Simulation summary

Ag2TeI4 in I4/m by AM05 → theoretical electronic band gap 1.51 eV
ordered Ga0.5Al0.5N in R-3m, at 9 GPa by CAM-B3LYP → theoretical electronic band gap 7.10 eV
Ag3SnF7 in Cm by HSE06 → theoretical electronic band gap 2.64 eV
TaAl in Cmcm by HSE06 → theoretical electronic band gap 0.00 eV [experiment: TaAl (phase not stated): band gap 0 eV (metallic, no gap)]
ordered Mg0.5Hg0.25Zn0.25S in P3m1 by LDA → theoretical electronic band gap 1.09 eV
AgBS2 in I-42d, -2% biaxial strain in the (001) plane by M06-HF → theoretical electronic band gap 7.92 eV
In2SSe2 in Cm by HSE06 → theoretical electronic band gap 1.16 eV
CdZnSSe in P63mc, on the lattice of MgZnSSe by GLLB-SC → theoretical electronic band gap 2.49 eV [experiment: Cd0.5Zn0.5S0.5Se0.5 (wurtzite, P63mc): band gap 2.45 eV (film, 300 K, optical transmission)]
Cs2AuCl in Cmcm by r²SCAN+rVV10 → theoretical electronic band gap 0.84 eV
lanthanum diantimonide (LaSb2) in P21/c by HSE06 → theoretical electronic band gap 0.00 eV [experiment: LaSb2 (Cmce): band gap 0 eV (a metal, no gap)]
Zr2N2Se in P63/mmc, -1% biaxial strain in the (0001) plane by r2SCAN → theoretical electronic band gap 0.67 eV
TeSe3O in P1, +2% biaxial strain in the (010) plane by r²SCAN50 → theoretical electronic band gap 4.46 eV
Ti5Nb in P6/mmm by HISS → theoretical electronic band gap 0.00 eV
AlBNAs in R3m, -2% biaxial strain in the (11-20) plane by revM11 → theoretical electronic band gap 5.42 eV
GaAl2B2As5 in R3m by HLE17 → theoretical electronic band gap 0.47 eV
BaSi2 in P63mc by HISS+SOC → theoretical electronic band gap 0.00 eV [experiment: BaSi2 (Pnma): band gap 1.24 eV (diffuse reflectance)]